First-principles data

AuNb<sub>3</sub> [P4/nmm] was studied in r²SCAN, where its calculated band gap equals 0.0 eV. Experiment gives AuNb3 (phase not stated) a band gap of 0 eV (a metal, no gap).
Within HSE, AcP [Fm-3m] is found to have a calculated band gap of 0.6 eV.
Bi<sub>3</sub>SbS<sub>6</sub> [P2<sub>1</sub>/m] was studied in an optimally tuned hybrid with spin-orbit coupling, where its calculated band gap equals 0.9 eV.
Within r²SCAN, Nb<sub>3</sub>HfIn<sub>3</sub>Ba<sub>5</sub>O<sub>18</sub> [C2/m] is found to have a calculated band gap of 2.5 eV.
NbBa<sub>3</sub>RbO<sub>6</sub> [R-3c] was studied in HSE, where its calculated band gap equals 4.8 eV.
In<sub>2</sub>Cu<sub>2</sub>Se<sub>3</sub>S [C2] was studied in HSE, where its calculated band gap equals 0.9 eV. In the lab, CuInS0.5Se1.5 (alloy, I-42d) shows a band gap of 1.0 eV (film, spray pyrolysis).
Within HSE, CsSi<sub>3</sub>BP<sub>4</sub> [P2<sub>1</sub>/m] is found to have a calculated band gap of 2.2 eV.
Cu<sub>3</sub>NiW<sub>2</sub>Ti<sub>3</sub> [I4mm] was studied in r²SCAN, where its calculated band gap equals 0.0 eV.
Within r²SCANh, Al<sub>5</sub>Cd<sub>6</sub>Cu<sub>6</sub>GeS<sub>18</sub> [P1] is found to have a calculated band gap of 1.6 eV.
BaGeSe<sub>2</sub> [Pbcm] was studied in HSE, where its calculated band gap equals 2.1 eV.
Within HSE, Na<sub>2</sub>Dy<sub>8</sub>Ge<sub>6</sub>O<sub>26</sub> [P-3] (remark: 4f levels left out) is found to have a calculated band gap of 5.1 eV.
TlAg<sub>2</sub>Cu<sub>2</sub>Na<sub>7</sub>As<sub>4</sub> [P1] was studied in HSE, where its calculated band gap equals 0.9 eV.
PdKAs<sub>2</sub> [P2/m] was studied in r²SCAN+rVV10, where its calculated band gap equals 0.0 eV.
Ag15CdMnIn15Se16S16 [P2] was studied in HSE, where its calculated band gap equals 1.2 eV.
palladseite (Pd<sub>17</sub>Se<sub>15</sub>) was studied in HSE, where its calculated band gap equals 0.0 eV. When Pd17Se15 (Pm-3m) is measured, the band gap is 0 eV (a metal, no gap).
Sn<sub>2</sub>RbCsI<sub>6</sub> [Pmc2<sub>1</sub>] was studied in G0W0 with spin-orbit coupling, where its calculated band gap equals 1.6 eV. In experiments on Cs0.5Rb0.5SnI3 (alloy, Pnma), the band gap is 1.5 eV (film, photoluminescence peak).